Computed values

Q: What does r²SCAN give for Ga₂S₃ (P2₁/c)?
A: The ΔE(VB1–VB2) is 0.02 eV.

Q: What does r²SCAN give for Ni₄Cu₃Zn₂ (C2/m)?
A: The worst-axis resistivity scaling figure of merit ρ0 × λ is 12.7 ×10⁻¹⁶ Ω m².

Q: What does r2SCAN+U+rVV10 shifted to the HSE06 gap give for Mo₂OF₈ (C2/m)?
A: The index of refraction at 589 nm for light polarized 20° from the c-axis is 1.50, the real part of the refractive index at 589 nm with the electric field 21° off the a axis is 1.77 and the b-axis refractive index at 589 nm is 1.79.

Task: estimate the r²SCAN result for Zr₆Bi₂Te (Amm2).
Answer: mean atoms-in-molecules (AIM) charge on Zr 0.84 e, mean atoms-in-molecules (AIM) charge on Bi -1.64 e and mean atoms-in-molecules (AIM) charge on Te -1.79 e

Q: What does r²SCAN give for Y₂RhPt₃In₂ (P3m1) (remark: metallic, and in good metals electrons carry most of the heat)?
A: The ratio of bulk to shear moduli (K/G) is 3.12, the P-wave velocity VP is 4.08 km s⁻¹, the shear wave velocity is 1.93 km s⁻¹, the mean sound velocity vm is 2.17 km s⁻¹, the Debye temperature (ΘD) is 239 K and the minimum lattice thermal conductivity is 0.60 W/(m K).

Q: What does r2SCAN + spin-orbit coupling give for NaPbF3 (R3c)?
A: The band gap Eg including spin-orbit coupling (r2SCAN) is 4.57 eV.

Task: estimate the r²SCAN result for Nb₃CoAl₃Si₂ (P6̄2m).
Answer: real permittivity ε′ at 633 nm -5.8 and optical dielectric constant (imaginary part, 633 nm) 33

Task: estimate the r²SCAN result for BaMg₃Ag₂ (C2/m).
Answer: volume-normalized absorption cross section of a small nanosphere in water (400–700 nm) 27 μm²/μm³ and volume-normalized absorption cross section of a small nanosphere in water (700–1350 nm) 3.0 μm²/μm³

Task: estimate the r²SCAN result for Sc5MgAl3 (P63/mcm) (remark: metallic, and in good metals electrons carry most of the heat).
Answer: ratio of bulk to shear moduli (K/G) 1.34, P-wave velocity VP 6.98 km s⁻¹, shear wave velocity 4.27 km s⁻¹, mean sound velocity vm 4.71 km s⁻¹, Debye temperature (ΘD) 509 K and minimum lattice thermal conductivity 1.1 W/(m K)

Q: What does r²SCAN give for Y₅ScAu₆ (Immm)?
A: The L* value is 70, the CIELAB a* is 5, the CIELAB b* is 14 and the colour coordinate C* (CIELAB) is 15.

Task: estimate the r²SCAN result for MnCr2GeSe6 (R3).
Answer: CBM effective mass 2.50 m₀

Q: What does r²SCAN give for CeYCu2Si2 (P-3m1)?
A: The L* value is 74, the CIELAB a* is 2, the CIELAB b* is 15 and the colour coordinate C* (CIELAB) is 15.

Task: estimate the r²SCAN result for SrWN₃ (C2/m).
Answer: computed minimum direct band gap 1.67 eV and computed band gap including spin-orbit coupling 1.57 eV

Task: estimate the HSE result for TlGd₂CuS₄ (Cmcm).
Answer: computed minimum direct band gap 2.13 eV and computed band gap including spin-orbit coupling 1.72 eV

Q: What does r²SCAN give for Tm (R-3m)?
A: The volume is 30.3 Å^3/atom.
Measurements on Tm (P63/mmc) find a volume of 30.10 Å³/atom (diffraction).

Q: What does r²SCAN give for ScTiCu₄ZnGa (P4/mmm)?
A: The worst-axis resistivity scaling figure of merit ρ0 × λ is 14.9 ×10⁻¹⁶ Ω m².

Q: What does r2SCAN+rVV10 give for ordered Ba₀.₇₅Ca₀.₂₅Te (Cmmm)?
A: The band gap pressure coefficient is -66.2 meV/GPa, the computed volume deformation potential of the band gap aV is 2.26 eV, the computed direct-gap volume deformation potential aV is 2.25 eV and the bulk modulus under hydrostatic loading is 34.2 GPa.

Task: estimate the r²SCAN result for Tb₃Au₃Ga₈ (Immm).
Answer: incompressibility 98 GPa

Task: estimate the r²SCAN result for Ca₂TiO₄ (Pnma).
Answer: EFG tensor eigenvalue Vzz for Ti -6.06 ×10²¹ V/m², asymmetry parameter of the electric field gradient at Ti 0.34, magnitude of e²qQ/h at the Ti site 36.2 MHz and highest Ti NQR frequency 7.67 MHz

Task: estimate the r²SCAN result for La8CoRuIr2 (P2/m).
Answer: electron occupation of the 5d subshell per lanthanum atom 2.1, EF-referenced center of mass of the occupied La 5d partial DOS -1.90 eV, electron occupation of the 4f subshell per lanthanum atom 0.2, EF-referenced center of mass of the occupied La 4f partial DOS -1.94 eV, electron occupation of the 3d subshell per cobalt atom 8.0 and EF-referenced center of mass of the occupied Co 3d partial DOS -1.58 eV

Q: What does HSE give for Ba₂GdNpO₆ (Fm3̄m)?
A: The computed electronic band gap is 3.05 eV.

Q: What does r²SCAN give for Ti₆SnSb (Amm2)?
A: The maximum sphere-projected spin moment is 0.77 μ_B.

Task: estimate the r2SCAN+rVV10 result for C32H26Mn2N4O10 (P-1).
Answer: electron effective mass along [11̄0] 2.0 m₀ and effective mass of electrons at an angle of 17° to [110] 7.8 m₀

Task: estimate the r²SCAN result for Y₅Cu₂Ag (I4/mcm).
Answer: free-carrier plasma frequency 2.08 eV, r.m.s. Fermi speed 2.15 ×10⁵ m/s, bulk resistivity × electron mean free path 26.7 ×10⁻¹⁶ Ω m², ωp,min 2.00 eV, plasma frequency along the direction where it is highest 2.12 eV and ρλ product along the best axis 25.7 ×10⁻¹⁶ Ω m²